Computed values

Crystal  Symmetry  Functional  Result  expt.
Ba2PbWO6  I4/m  GGA-PBEsol  hole mass (harmonic mean over directions) 0.399 m_e  -
intermetallic IrMn  P4/mmm  SCAN  density of states within about 0.4 eV of the Fermi level 0.976 states/eV per atom; largest spin moment on one atom 2.979 μB  -
Rb  Im-3m  LDA  volume 78 Å³ per atom  volume = 88.23 Å³/atom (77 K, diffraction)
BaCaH4 (barium calcium hydride)  Pmn2_1  GGA-PBEsol  lowest optical phonon at the zone centre (negative if imaginary) 65.16 cm⁻¹  -